Experimentally, unstrained Al2MgO4 (Fd-3m) has a thermal conductivity of 15 W/(m K) (ceramic). Experimentally, unstrained Al2MgO4 (spinel, Fd-3m) has a thermal conductivity of 14.6 W/(m K) (298 K). PET-MAD-S 1.6+D3(BJ) (machine-learned potential) predicts that Al2MgO4 spinel (under biaxial strain of -2.4% in the (111) plane) has an orientation-averaged phonon thermal conductivity at 300 K of 44.74 W/(m K), a κ_L perpendicular to c at 300 K of 44.03 W/(m K), a phonon thermal conductivity along the c-axis at 300 K of 46.14 W/(m K) and a direction-averaged lattice contribution to the thermal conductivity at 300 K with every element isotopically pure of 45.45 W/(m K). As measured, SZn (phase not stated) at ambient pressure has a thermal conductivity of 27 W/(m K) (grade SZn(m)). As measured, SZn (wurtzite, P63mc) at ambient pressure has a thermal conductivity of 27 W/(m K) (in the basal plane). As measured, SZn (zincblende, F-43m) at ambient pressure has a thermal conductivity of 0.264 W/(cm K) (273 K). r2SCAN predicts that wurtzite SZn (P6_3mc, #186) (under 2 GPa) has an orientation-averaged phonon thermal conductivity at 300 K of 42.08 W/(m K), a κ_L perpendicular to c at 300 K of 42.49 W/(m K), a phonon thermal conductivity along the c-axis at 300 K of 41.25 W/(m K) and a direction-averaged lattice contribution to the thermal conductivity at 300 K with every element isotopically pure of 47.78 W/(m K). PET-OMat-S+D3(BJ) (machine-learned potential) gives MgCdS2 (R3m) an orientation-averaged phonon thermal conductivity at 300 K of 10.93 W/(m K), a κ_L perpendicular to c at 300 K of 12.27 W/(m K), a phonon thermal conductivity along the c-axis at 300 K of 8.256 W/(m K) and a direction-averaged lattice contribution to the thermal conductivity at 300 K with every element isotopically pure of 11.30 W/(m K). Measurements on CSi (4H, P63mc) find a thermal conductivity of 4.9 W/(cm K) (very high purity, lightly n-type). Measurements on unstrained CSi (4H, P63mc) find a thermal conductivity of 345 W/(m K) (single crystal, along c, 300 K, semi-insulating). Measurements on unstrained CSi (6H, P63mc) find a thermal conductivity of 4.9 W/(cm K) (in the basal plane, 298 K). PET-OMAD-S (machine-learned potential) predicts that 2H-CSi (P6_3mc, #186) (under biaxial strain of +0.75% in the (11-20) plane) has an orientation-averaged phonon thermal conductivity at 300 K of 430.6 W/(m K), a κ_L perpendicular to c at 300 K of 458.5 W/(m K), a phonon thermal conductivity along the c-axis at 300 K of 374.9 W/(m K) and a direction-averaged lattice contribution to the thermal conductivity at 300 K with every element isotopically pure of 483.6 W/(m K). Experimentally, Sn (white, I41/amd) has a thermal conductivity of 62.8 W/(m K) (273 K). PET-OMAD-S (machine-learned potential) predicts that α-Sn (Fd-3m) has an orientation-averaged phonon thermal conductivity at 300 K of 11.12 W/(m K) and a direction-averaged lattice contribution to the thermal conductivity at 300 K with every element isotopically pure of 11.64 W/(m K). As measured, HfSiO4 (I41/amd) at ambient pressure has a thermal conductivity of 13.3 W/(m K) (polycrystal, 97.6% dense, 303 K, laser flash and hot disk) and a thermal conductivity of 11 W/(m K) (polycrystal, 295 K). PET-OMAD-S (machine-learned potential) predicts that HfSiO4 (I41/amd) (at 15 GPa) has an orientation-averaged phonon thermal conductivity at 300 K of 22.12 W/(m K), a κ_L perpendicular to c at 300 K of 22.34 W/(m K), a phonon thermal conductivity along the c-axis at 300 K of 21.68 W/(m K) and a direction-averaged lattice contribution to the thermal conductivity at 300 K with every element isotopically pure of 22.29 W/(m K). PET-OMat-S (machine-learned potential) gives As2B3Bi (P3m1, #156) an orientation-averaged phonon thermal conductivity at 300 K of 108.9 W/(m K), a κ_L perpendicular to c at 300 K of 143.6 W/(m K), a phonon thermal conductivity along the c-axis at 300 K of 39.45 W/(m K) and a direction-averaged lattice contribution to the thermal conductivity at 300 K with every element isotopically pure of 112.0 W/(m K). PBEsol gives zincblende BeTe (+1% strain applied along the [001] axis) an orientation-averaged phonon thermal conductivity at 300 K of 84.14 W/(m K), a κ_L perpendicular to c at 300 K of 84.21 W/(m K), a phonon thermal conductivity along the c-axis at 300 K of 84.00 W/(m K) and a direction-averaged lattice contribution to the thermal conductivity at 300 K with every element isotopically pure of 172.9 W/(m K). PET-OMat-S (machine-learned potential) predicts that B2NP (Pmn21) (-0.75% uniaxial strain along [010]) has an orientation-averaged phonon thermal conductivity at 300 K of 65.38 W/(m K) and a direction-averaged lattice contribution to the thermal conductivity at 300 K with every element isotopically pure of 69.12 W/(m K). r2SCAN predicts that NaScTe2 (P-3m1, #164) has an orientation-averaged phonon thermal conductivity at 300 K of 3.014 W/(m K), a κ_L perpendicular to c at 300 K of 3.821 W/(m K) and a direction-averaged lattice contribution to the thermal conductivity at 300 K with every element isotopically pure of 3.075 W/(m K). Experimentally, unstrained CuInS2 (chalcopyrite, I-42d) has a thermal conductivity of 0.037 W/(cm K). PET-MAD-S 1.6 (machine-learned potential) gives roquesite (CuInS2) (under biaxial strain of +3% in the (001) plane) an orientation-averaged phonon thermal conductivity at 300 K of 5.957 W/(m K), a κ_L perpendicular to c at 300 K of 5.993 W/(m K), a phonon thermal conductivity along the c-axis at 300 K of 5.886 W/(m K) and a direction-averaged lattice contribution to the thermal conductivity at 300 K with every element isotopically pure of 5.973 W/(m K). PET-MAD-S 1.6 (machine-learned potential) gives Al2As2BP (P3m1, #156) (under 3 GPa) an orientation-averaged phonon thermal conductivity at 300 K of 25.74 W/(m K), a κ_L perpendicular to c at 300 K of 24.57 W/(m K), a phonon thermal conductivity along the c-axis at 300 K of 28.09 W/(m K) and a direction-averaged lattice contribution to the thermal conductivity at 300 K with every element isotopically pure of 25.79 W/(m K). r2SCAN predicts that MgO2Zn (C2/m, #12) (under 10 GPa) has an orientation-averaged phonon thermal conductivity at 300 K of 14.94 W/(m K) and a direction-averaged lattice contribution to the thermal conductivity at 300 K with every element isotopically pure of 15.33 W/(m K). r2SCAN predicts that Be2Bi2KLi (P-3m1, #164) has an orientation-averaged phonon thermal conductivity at 300 K of 2.544 W/(m K), a κ_L perpendicular to c at 300 K of 3.278 W/(m K), a phonon thermal conductivity along the c-axis at 300 K of 1.077 W/(m K) and a direction-averaged lattice contribution to the thermal conductivity at 300 K with every element isotopically pure of 2.550 W/(m K). PET-OMat-S (machine-learned potential) gives rock-salt SrSe (Fm-3m) an orientation-averaged phonon thermal conductivity at 300 K of 12.08 W/(m K) and a direction-averaged lattice contribution to the thermal conductivity at 300 K with every element isotopically pure of 12.79 W/(m K). PET-MAD-S 1.6 (machine-learned potential) predicts that ilmenite-type ZnTiO3 (R-3) has an orientation-averaged phonon thermal conductivity at 300 K of 5.581 W/(m K), a κ_L perpendicular to c at 300 K of 5.682 W/(m K), a phonon thermal conductivity along the c-axis at 300 K of 5.379 W/(m K) and a direction-averaged lattice contribution to the thermal conductivity at 300 K with every element isotopically pure of 5.632 W/(m K). r2SCAN gives Mg3Zn2O5 (R-3m) (-1.6% biaxial strain in the (0001) plane) an orientation-averaged phonon thermal conductivity at 300 K of 13.14 W/(m K), a κ_L perpendicular to c at 300 K of 15.45 W/(m K), a phonon thermal conductivity along the c-axis at 300 K of 8.530 W/(m K) and a direction-averaged lattice contribution to the thermal conductivity at 300 K with every element isotopically pure of 13.64 W/(m K). PET-MAD-S 1.6+D3(BJ) (machine-learned potential) predicts that MgS (P4_2/mnm, #136) (under biaxial strain of -1% in the (110) plane) has an orientation-averaged phonon thermal conductivity at 300 K of 16.59 W/(m K), a κ_L perpendicular to c at 300 K of 14.84 W/(m K), a phonon thermal conductivity along the c-axis at 300 K of 20.09 W/(m K) and a direction-averaged lattice contribution to the thermal conductivity at 300 K with every element isotopically pure of 17.04 W/(m K). As measured, SnO2 (P42/mnm) has a thermal conductivity of 0.302 W/(cm K) (ceramic, 310.5 K, 98 wt% SnO2, bulk density 6.56 g/cm3). As measured, SnO2 (rutile, P42/mnm) has a thermal conductivity of 55 W/(m K) (in the basal plane). As measured, SnO2 (tetragonal, P42/mnm) has a thermal conductivity of 51.4 W/(m K) (single crystal, along c, 298 K, laser flash). PBEsol gives SnO2 (Fddd) an orientation-averaged phonon thermal conductivity at 300 K of 19.52 W/(m K), a κ_L perpendicular to c at 300 K of 22.27 W/(m K), a phonon thermal conductivity along the c-axis at 300 K of 14.03 W/(m K) and a direction-averaged lattice contribution to the thermal conductivity at 300 K with every element isotopically pure of 19.98 W/(m K). PET-OMAD-S+D3(BJ) (machine-learned potential) predicts that Ga8SbP7 (F-43m) has an orientation-averaged phonon thermal conductivity at 300 K of 28.74 W/(m K) and a direction-averaged lattice contribution to the thermal conductivity at 300 K with every element isotopically pure of 29.91 W/(m K). Experimentally, unstrained AlAs (F-43m) has a thermal conductivity of 0.9 W/(cm K) (300 K, lattice part) and a thermal conductivity of 0.8 W/(cm K) (300 K). Experimentally, unstrained AlAs (zincblende, F-43m) has a thermal conductivity of 80 W/(m K). PET-OMat-S (machine-learned potential) predicts that AlAs (under biaxial strain of -1.5% in the (001) plane) has an orientation-averaged phonon thermal conductivity at 300 K of 73.23 W/(m K), a κ_L perpendicular to c at 300 K of 71.47 W/(m K), a phonon thermal conductivity along the c-axis at 300 K of 76.75 W/(m K) and a direction-averaged lattice contribution to the thermal conductivity at 300 K with every element isotopically pure of 73.23 W/(m K). PET-OMAD-S (machine-learned potential) gives AlGaP2 (P-4m2, #115) (under biaxial strain of +0.5% in the (001) plane) an orientation-averaged phonon thermal conductivity at 300 K of 42.34 W/(m K), a κ_L perpendicular to c at 300 K of 45.08 W/(m K), a phonon thermal conductivity along the c-axis at 300 K of 36.84 W/(m K) and a direction-averaged lattice contribution to the thermal conductivity at 300 K with every element isotopically pure of 43.25 W/(m K). PET-OMAD-S (machine-learned potential) gives AlGaN2 (Pmmn, #59) (shear strain of +3% between the [010] and [001] directions) an orientation-averaged phonon thermal conductivity at 300 K of 14.12 W/(m K) and a direction-averaged lattice contribution to the thermal conductivity at 300 K with every element isotopically pure of 14.18 W/(m K). r2SCAN gives half-Heusler LiZnAs (F-43m) an orientation-averaged phonon thermal conductivity at 300 K of 6.663 W/(m K) and a direction-averaged lattice contribution to the thermal conductivity at 300 K with every element isotopically pure of 6.907 W/(m K). PET-OMat-S (machine-learned potential) gives AlBGa2P4 (P3m1, #156) an orientation-averaged phonon thermal conductivity at 300 K of 16.00 W/(m K), a κ_L perpendicular to c at 300 K of 16.59 W/(m K), a phonon thermal conductivity along the c-axis at 300 K of 14.83 W/(m K) and a direction-averaged lattice contribution to the thermal conductivity at 300 K with every element isotopically pure of 16.33 W/(m K). Experiment gives unstrained As2CdSn (I-42d) a thermal conductivity of 6 W/(m K) (polycrystal, 98% dense, 295 K, less the electrons' part, steady state and laser flash). Experiment gives unstrained As2CdSn (chalcopyrite, I-42d) a thermal conductivity of 4 W/(m K) (300 K). PET-OMat-S (machine-learned potential) predicts that As2CdSn (P-4m2, #115) (under biaxial strain of -1.2% in the (001) plane) has an orientation-averaged phonon thermal conductivity at 300 K of 7.638 W/(m K), a κ_L perpendicular to c at 300 K of 7.930 W/(m K), a phonon thermal conductivity along the c-axis at 300 K of 7.056 W/(m K) and a direction-averaged lattice contribution to the thermal conductivity at 300 K with every element isotopically pure of 7.817 W/(m K). PET-OMat-S (machine-learned potential) gives In3As2Sb (P3m1) an orientation-averaged phonon thermal conductivity at 300 K of 7.957 W/(m K), a κ_L perpendicular to c at 300 K of 8.053 W/(m K), a phonon thermal conductivity along the c-axis at 300 K of 7.765 W/(m K) and a direction-averaged lattice contribution to the thermal conductivity at 300 K with every element isotopically pure of 7.978 W/(m K). r2SCAN predicts that BrClNa2 (P4/mmm, #123) (1/1 superlattice) has an orientation-averaged phonon thermal conductivity at 300 K of 2.427 W/(m K), a κ_L perpendicular to c at 300 K of 2.603 W/(m K), a phonon thermal conductivity along the c-axis at 300 K of 2.074 W/(m K) and a direction-averaged lattice contribution to the thermal conductivity at 300 K with every element isotopically pure of 2.438 W/(m K). In the lab, BN (P63/mmc) shows a thermal conductivity of 3.3 W/(m K) (along c, 295 K, thermoreflectance). In the lab, BN (hexagonal, P63/mmc) shows a thermal conductivity of 400 W/(m K) (in the basal plane). In the lab, BN (phase not stated) shows a thermal conductivity of 60 W/(m K) (ceramic, 298 to 373 K). r2SCAN+rVV10 gives rhombohedral BN (remark: doubtful: two programs disagree under rev-vdW-DF2) an orientation-averaged phonon thermal conductivity at 300 K of 224.6 W/(m K), a κ_L perpendicular to c at 300 K of 331.6 W/(m K), a phonon thermal conductivity along the c-axis at 300 K of 10.38 W/(m K) and a direction-averaged lattice contribution to the thermal conductivity at 300 K with every element isotopically pure of 286.1 W/(m K). PET-MAD-S 1.6 (machine-learned potential) predicts that AlCOSc (P6_3mc, #186) (-1.6% strain applied along the [1-100] axis) has an orientation-averaged phonon thermal conductivity at 300 K of 27.17 W/(m K), a κ_L perpendicular to c at 300 K of 28.94 W/(m K), a phonon thermal conductivity along the c-axis at 300 K of 23.64 W/(m K) and a direction-averaged lattice contribution to the thermal conductivity at 300 K with every element isotopically pure of 27.20 W/(m K). PET-OMat-S (machine-learned potential) predicts that Si7C (I-42m) (at 7.5 GPa) has an orientation-averaged phonon thermal conductivity at 300 K of 83.05 W/(m K), a κ_L perpendicular to c at 300 K of 88.53 W/(m K), a phonon thermal conductivity along the c-axis at 300 K of 72.09 W/(m K) and a direction-averaged lattice contribution to the thermal conductivity at 300 K with every element isotopically pure of 87.02 W/(m K). r2SCAN predicts that AlCLi (F-43m, #216) has an orientation-averaged phonon thermal conductivity at 300 K of 42.87 W/(m K) and a direction-averaged lattice contribution to the thermal conductivity at 300 K with every element isotopically pure of 43.27 W/(m K).